First-principles data

- Ga8P4As3Sb in P3m1: r2SCAN lattice parameter a 3.959 Å, c-axis lattice parameter 26.15 Å, ρ 4.811 g/cm3, mean nearest-neighbor separation 2.403 Å
- XeF2 in I4/mmm, under 8 GPa pressure: HSE06+D3 lattice parameter a 3.820 Å, c-axis lattice parameter 6.838 Å, ρ 5.634 g/cm3, mean nearest-neighbor separation 1.987 Å, shortest Xe nearest-neighbour distance 1.987 Å, distance from Xe to its farthest first-shell neighbor 1.987 Å; vs experimental value: XeF2 (solid, I4/mmm) at ambient pressure: a = 4.32, c = 7.02 Å; XeF2 (tetragonal, I4/mmm) at ambient pressure: density 4.32 g/cm³ (single crystal, from unit cell, X-ray and neutron diffraction)
- L12 Fe3Ga in Pm-3m, under uniaxial strain of -1.5% in the [111] direction: PBEsol lattice parameter a 3.588 Å, ρ 8.530 g/cm3, mean nearest-neighbor separation 2.522 Å, shortest Fe nearest-neighbour distance 2.522 Å, distance from Fe to its farthest first-shell neighbor 2.553 Å, mean lateral strain ε_lat 0.334 %; vs experimental value: unstrained Fe3Ga (Pm-3m): a = 3.701 Å (diffraction)
- Ta2Ru4CoNi in P4/mmm, under uniaxial strain of -3% in the [001] direction: r2SCAN lattice parameter a 3.865 Å, c-axis lattice parameter 7.307 Å, ρ 13.44 g/cm3, mean nearest-neighbor separation 2.659 Å, shortest Co nearest-neighbour distance 2.659 Å, distance from Co to its farthest first-shell neighbor 2.733 Å
- NpSi in P21/m, (100) in-plane biaxial strain of +4.5%: PBEsol (remark: doubtful: this method may have relaxed the cell to another structure than the given one) lattice parameter a 4.668 Å, lattice parameter b 3.742 Å, c-axis lattice parameter 8.985 Å, ρ 11.22 g/cm3, mean nearest-neighbor separation 2.676 Å, shortest Np nearest-neighbour distance 2.882 Å
- ordered BaZn3.5Cd0.5 in P-4m2, under uniaxial strain of -2% in the [110] direction: r2SCAN lattice parameter a 4.529 Å, c-axis lattice parameter 11.09 Å, ρ 6.172 g/cm3, mean nearest-neighbor separation 2.811 Å, shortest Ba nearest-neighbour distance 3.423 Å, distance from Ba to its farthest first-shell neighbor 3.945 Å
- TiVPtSe6 in Cm: r2SCAN+D3(BJ) lattice parameter a 13.51 Å, lattice parameter b 3.550 Å, c-axis lattice parameter 8.406 Å, ρ 6.620 g/cm3, mean nearest-neighbor separation 2.481 Å, conventional-cell β 107.2 degrees
- HgGeBi2 in I-42d, -0.8% uniaxial strain along [110]: r2SCAN lattice parameter a 6.612 Å, c-axis lattice parameter 12.81 Å, ρ 8.197 g/cm3, mean nearest-neighbor separation 2.800 Å, shortest Ge nearest-neighbour distance 2.768 Å, distance from Ge to its farthest first-shell neighbor 2.771 Å
- Al2Se5 in C2/m, at 1.5 GPa: r2SCAN+D3(BJ) lattice parameter a 12.37 Å, lattice parameter b 3.747 Å, c-axis lattice parameter 8.751 Å, ρ 4.537 g/cm3, mean nearest-neighbor separation 2.402 Å, shortest Al nearest-neighbour distance 2.327 Å
- 6H-SiC: HSE06 lattice parameter a 3.072 Å, c-axis lattice parameter 15.07 Å, ρ 3.244 g/cm3, mean nearest-neighbor separation 1.881 Å, shortest Si nearest-neighbour distance 1.880 Å, distance from Si to its farthest first-shell neighbor 1.889 Å; vs experimental value: a = 3.08 Å (wurtzite, 6-layer polytype, listed c/a implies six-layer (6H) cell), density 3.2 g/cm³ (α (6H))
- Ni5Sn in Cmmm: r2SCAN lattice parameter a 3.676 Å, lattice parameter b 10.61 Å, c-axis lattice parameter 3.645 Å, ρ 9.627 g/cm3, mean nearest-neighbor separation 2.486 Å, shortest Ni nearest-neighbour distance 2.435 Å
- Hf2Sn3Se10 in C2/m: r2SCAN+D3(BJ) lattice parameter a 14.03 Å, lattice parameter b 3.786 Å, c-axis lattice parameter 14.75 Å, ρ 6.373 g/cm3, mean nearest-neighbor separation 2.683 Å, conventional-cell β 92.02 degrees
- HgAlGaSe2Te2 in C2: HSE06 lattice parameter a 8.370 Å, lattice parameter b 11.33 Å, c-axis lattice parameter 5.997 Å, ρ 5.701 g/cm3, mean nearest-neighbor separation 2.519 Å, conventional-cell β 133.3 degrees
- ordered Sn0.5Si0.5O2 in Cc: r2SCAN lattice parameter a 9.656 Å, lattice parameter b 5.031 Å, c-axis lattice parameter 8.874 Å, ρ 3.580 g/cm3, mean nearest-neighbor separation 1.670 Å, conventional-cell β 114.9 degrees
- ScPdSn in P-62m, under uniaxial strain of -2% in the [0001] direction: r2SCAN lattice parameter a 7.565 Å, c-axis lattice parameter 3.517 Å, ρ 7.719 g/cm3, mean nearest-neighbor separation 2.804 Å, shortest Pd nearest-neighbour distance 2.735 Å, distance from Pd to its farthest first-shell neighbor 2.949 Å; vs experimental value: unstrained ScPdSn (Fe2P type, P-62m): a = 7.471, c = 3.62 Å
- La3In4Ge2 in C2/m, (001) in-plane biaxial strain of +3%: r2SCAN lattice parameter a 12.63 Å, lattice parameter b 4.675 Å, c-axis lattice parameter 9.096 Å, ρ 6.415 g/cm3, mean nearest-neighbor separation 2.890 Å, shortest In nearest-neighbour distance 2.721 Å
- W2Si3C5 in Imm2, under uniaxial strain of -3% in the [010] direction: r2SCAN lattice parameter a 3.165 Å, lattice parameter b 15.02 Å, c-axis lattice parameter 4.782 Å, ρ 7.479 g/cm3, mean nearest-neighbor separation 1.917 Å, shortest C nearest-neighbour distance 1.885 Å
- GeSiC2 in P3m1: r2SCAN lattice parameter a 3.154 Å, c-axis lattice parameter 21.35 Å, ρ 4.503 g/cm3, mean nearest-neighbor separation 1.864 Å
- ordered Hg0.2Zn0.8Se0.2Te0.8 in Cm, under 3 GPa pressure: HSE06 lattice parameter a 22.18 Å, lattice parameter b 4.254 Å, c-axis lattice parameter 6.001 Å, ρ 6.400 g/cm3, mean nearest-neighbor separation 2.558 Å, shortest Se nearest-neighbour distance 2.447 Å
- K2ScTlCl6 in R3, R3 ordered phase, 100% dissimilar pairs: HSE06 lattice parameter a 7.586 Å, c-axis lattice parameter 19.56 Å, ρ 2.761 g/cm3, mean nearest-neighbor separation 2.692 Å
- UIrAl in P-62m: PBEsol lattice parameter a 6.795 Å, c-axis lattice parameter 4.085 Å, ρ 13.94 g/cm3, mean nearest-neighbor separation 2.704 Å; vs experimental value: a = 6.958 Å (295 K)
- ordered WSe1.25Te0.75 in Cm, under uniaxial strain of +3.6% in the [010] direction: r2SCAN+D3(BJ) lattice parameter a 27.58 Å, lattice parameter b 3.507 Å, c-axis lattice parameter 5.803 Å, ρ 9.117 g/cm3, mean nearest-neighbor separation 2.568 Å, shortest Te nearest-neighbour distance 2.703 Å
- Mn3Fe2Co2 in Fmmm, under 1.5 GPa pressure: r2SCAN lattice parameter a 2.970 Å, lattice parameter b 4.167 Å, c-axis lattice parameter 28.62 Å, ρ 7.396 g/cm3, mean nearest-neighbor separation 2.454 Å, shortest Fe nearest-neighbour distance 2.405 Å
- InGa2TeSe2 in P3m1: HSE06+D3 lattice parameter a 3.956 Å, c-axis lattice parameter 25.40 Å, ρ 5.207 g/cm3, mean nearest-neighbor separation 2.569 Å, shortest Se nearest-neighbour distance 2.519 Å, distance from Se to its farthest first-shell neighbor 2.621 Å
- MnAl in Pm-3m, under uniaxial strain of +0.75% in the [111] direction: PBEsol lattice parameter a 2.919 Å, ρ 5.472 g/cm3, mean nearest-neighbor separation 2.522 Å, shortest Al nearest-neighbour distance 2.522 Å, distance from Al to its farthest first-shell neighbor 2.543 Å, mean lateral strain ε_lat -0.168 %; vs experimental value: unstrained MnAl (CsCl type, Pm-3m): a = 2.98 Å; unstrained MnAl (τ (L1_0), P4/mmm): density 5.2 g/cm³
- La4SnSe3 in I4/mmm: r2SCAN lattice parameter a 6.243 Å, c-axis lattice parameter 12.48 Å, ρ 6.220 g/cm3, mean nearest-neighbor separation 3.104 Å, shortest La nearest-neighbour distance 3.076 Å, distance from La to its farthest first-shell neighbor 3.166 Å
- Ti3B2O in C2/m: r2SCAN lattice parameter a 5.393 Å, lattice parameter b 9.358 Å, c-axis lattice parameter 5.433 Å, ρ 4.653 g/cm3, mean nearest-neighbor separation 2.197 Å, conventional-cell β 109.4 degrees
- Pt8Cu in I4/mmm: r2SCAN lattice parameter a 8.289 Å, c-axis lattice parameter 3.907 Å, ρ 20.09 g/cm3, mean nearest-neighbor separation 2.714 Å
- Nb3SnS5Se3 in P3m1, under 1 GPa pressure: r2SCAN+rVV10 lattice parameter a 3.500 Å, c-axis lattice parameter 23.70 Å, ρ 5.248 g/cm3, mean nearest-neighbor separation 2.538 Å, shortest S nearest-neighbour distance 2.487 Å, distance from S to its farthest first-shell neighbor 2.499 Å
- CuAl6 in I4/mmm, (001) in-plane biaxial strain of -2.25%: r2SCAN lattice parameter a 2.748 Å, c-axis lattice parameter 27.42 Å, ρ 3.615 g/cm3, mean nearest-neighbor separation 2.679 Å, shortest Cu nearest-neighbour distance 2.587 Å, distance from Cu to its farthest first-shell neighbor 2.748 Å
- W2S3 in P21/m, (001) in-plane biaxial strain of -0.5%: r2SCAN lattice parameter a 6.097 Å, lattice parameter b 3.198 Å, c-axis lattice parameter 8.704 Å, ρ 9.304 g/cm3, mean nearest-neighbor separation 2.398 Å, shortest W nearest-neighbour distance 2.339 Å
- ordered Sn0.25Ge0.75 in I-42d: r2SCAN lattice parameter a 5.908 Å, c-axis lattice parameter 11.75 Å, ρ 5.450 g/cm3, mean nearest-neighbor separation 2.514 Å